Computed values

[DD-r2SCANH with spin-orbit coupling] orthorhombic antimony sesquioxide (Pccn, No. 56): Eg^dir − Eg (DD-r2SCANH) = 0.00 eV
[r²SCAN] Co₅Fe₄LaSi₄ (I4/mcm, No. 140) (remark: the magnetic order is undecided): largest local moment = 2.48 μB, saturation magnetisation μ_0M_s = 0.00 T, abs(P(EF)) = 0.00 %, energetic preference for ferromagnetism over the lowest-lying alternative ordering = -8 meV per magnetic atom
[HSE06] MgY₃ONSe₃ (P2₁/m, No. 11): computed E_gap = 1.60 eV
[r2SCAN+rVV10] RbKNa2Bi2Si2O7(CO3)2 (P1), (001) surface: electron affinity χ from a semilocal functional = 1.60 eV, IE (semilocal DFT) = 5.80 eV
[derived from HSE06, and from the study of doping limits (r2SCAN+rVV10, against HSE06's band edges)] Al₂MgNaSbTe₃ (Cm, No. 8): energy difference between the n-type and p-type doping limits = 0.79 eV
[r2SCAN+rVV10] MoZn4In8Sn3Sb15Te (Pm): magnetization M = 0.09 Bohr magnetons per atom
[r²SCAN] Al₆Y₂Ca (I4₁/amd, No. 141): mean atomic volume = 20.4 Å^3/atom
[r²SCAN] CuTaZrGeSi₂Se (P4/nmm, No. 129), (001) face: workfunction = 4.86 eV
[r²SCAN] Ti₂Th₂La₂TlKO₁₂ (Pmma, No. 51): mass per unit volume = 7.01 g cm⁻³, E_hull (compound itself excluded from the hull) = 53 meV per atom, crystal binding energy relative to isolated atoms = 6.71 eV/atom
[r²SCAN] ZnTi₃C₂O₂ (P-3m1, No. 164): mass per unit volume = 4.90 g cm⁻³, E_hull (compound itself excluded from the hull) = 133 meV per atom, crystal binding energy relative to isolated atoms = 6.18 eV/atom, density of states at the Fermi level = 0.18 per eV per atom
[r²SCAN] Pt₂NiTa (I4/mmm, No. 139), (112) face, non-spin-polarized: E_surf = 2.26 J m⁻²
[r²SCAN] CaB2C2 (I4/mcm): mean atomic volume = 10.5 Å^3/atom
[r²SCAN] B₂₃C₁₈N₂₃ (Cm, No. 8), (010) face: E_surf = 3.74 J m⁻²
[r²SCAN] Pd2AuAl (P4/nmm), (104) surface: energy of fluorine adsorption with the regularized-restored SCAN (r²SCAN) functional = -1.24 eV
[r²SCAN] Ga₅In₃Zn₈O₂₀ (R3m, No. 160): ε∞ (r2SCAN) = 4.08
[r²SCAN] Mn5Ga (Cmmm): formation enthalpy = -0.10 eV/atom
[HSEsol] Mg₂Li₃NaGe₂Se₈ (P1, No. 1): mean atomic volume = 24.7 Å^3/atom
[r2SCAN+rVV10] AlAg₂F₅ (Immm, No. 71): compression modulus = 82 GPa
[r²SCAN] CsNb5W4Si18N36 (Amm2): mass per unit volume = 4.48 g cm⁻³, E_hull (compound itself excluded from the hull) = 37 meV per atom, crystal binding energy relative to isolated atoms = 6.17 eV/atom, density of states at the Fermi level = 0.10 per eV per atom
[r2SCAN+rVV10] ZnAg₃O₄ (R-3m, No. 166): mass per unit volume = 5.32 g cm⁻³, E_hull (compound itself excluded from the hull) = 202 meV per atom, crystal binding energy relative to isolated atoms = 3.18 eV/atom
[r2SCAN+D4] LiUO3F (Pnma): magnetization M = 0.00 Bohr magnetons per atom
[r²SCAN] Ta₂Cu₄La₂Ba₄O₁₇ (P4/mmm, No. 123), (112) face: workfunction = 4.93 eV
[r²SCAN] Ca2Ta2C3 (C2/m), (31-1) surface: workfunction = 2.81 eV
[r²SCAN] InHfSc₃SrCON (Cmcm, No. 63): formation enthalpy = -1.54 eV/atom
[r²SCAN] WClF3 (Immm): formation enthalpy = -2.16 eV/atom
[r²SCAN] Al₃Ho (R-3m, No. 166): mean atomic volume = 18.9 Å^3/atom
[r²SCAN] V₃Mn₃O₈ (C2/m, No. 12): mass per unit volume = 4.84 g cm⁻³, E_hull (compound itself excluded from the hull) = 3 meV per atom, crystal binding energy relative to isolated atoms = 5.69 eV/atom
[an estimate of Ce³⁺'s light (PBEsol ΔSCF and a learned potential's force constants)] Ta₂Sr₃O₈ (C2/c, No. 15): predicted Stokes shift ΔS of the Ce³⁺ activator = 0.42 eV, estimated FWHM of each of the two Ce³⁺ emission bands at 300 K = 271 meV
[r²SCAN] Pt₅Ni₃ (Cmmm, No. 65): computed E_gap = 0.00 eV
[r2SCAN+rVV10] Pt₂Rh (Cmcm, No. 63), (010) face: E_surf = 2.57 J m⁻²
[r2SCAN+rVV10] BaSr4O5 (P63/mmc): compression modulus = 93 GPa
[r²SCAN] Ti₇N₈ (P-43m, No. 215): mean atomic volume = 10.0 Å^3/atom